First-principles data

According to r2SCAN, Ag1 Cs1 Se2 Zn1 in I-4m2, No. 119 has a calculated band gap of 1.16 eV.
According to HSE06, Al2 B1 Ga2 P5 in R3m, No. 160 has a calculated band gap of 1.58 eV.
At the RS-DDH+SOC level, ordered Ga0.5Al0.5N in R3m, No. 160 (-1% biaxial strain in the (10-10) plane) shows a calculated band gap of 4.36 eV.
At the optB86b-vdW level, monoclinic fergusonite LuNbO4 shows a calculated band gap of 3.60 eV.
At the PBEsol level, Br6 Li1 Na1 Sn2 in R3, No. 146 shows a calculated band gap of 2.28 eV.
According to r2SCAN, C1 N2 Ta3 in Ima2, No. 46 has a calculated band gap of 0.00 eV.
According to LDA, Ca2 Hf2 La4 N1 O1 in I4/mmm, No. 139 has a calculated band gap of 0.00 eV.
According to HISS, MoWIrCu in F222 has a calculated band gap of 0.00 eV.
According to DSH, Mg2 O4 Si1 in P-3m1, No. 164 (+1% biaxial strain in the (0001) plane) has a calculated band gap of 8.71 eV. When unstrained Mg2 O4 Si1 (forsterite, Pnma) is measured, the band gap is 8.7 eV (300 K, normal-incidence specular reflectance).
At the LC-ωPBE level, Cd2 Hf1 O6 Sn1 in R3, No. 146 (-1.5% biaxial strain in the (0001) plane) shows a calculated band gap of 9.21 eV.
According to RS-DDH, ScIn2AlN4 in Cmmm (at 4.5 GPa) has a calculated band gap of 2.16 eV.
At the r2SCAN50 level, As1 Bi1 In3 P1 in Imm2, No. 44 (on the lattice of In3PAsSb) shows a calculated band gap of 1.84 eV.
At the vdW-DF3-opt1 level, Be1 C4 Hg1 N4 S4 in I-4, No. 82 shows a calculated band gap of 2.35 eV.
At the HSE06 level, F1 Se1 Y1 in P63mc, No. 186 shows a calculated band gap of 3.52 eV.
At the LC-ωPBE level, O2 Sr1 Zn1 in R-3m, No. 166 (-2.4% biaxial strain in the (0001) plane) shows a calculated band gap of 9.27 eV. Experiment gives O2 Sr1 Zn1 (Pnma) a band gap of 3.95 eV (nanostructure, optical absorption edge).
According to HSE06, Al2 Bi1 P1 in I-42d, No. 122 has a calculated band gap of 1.47 eV.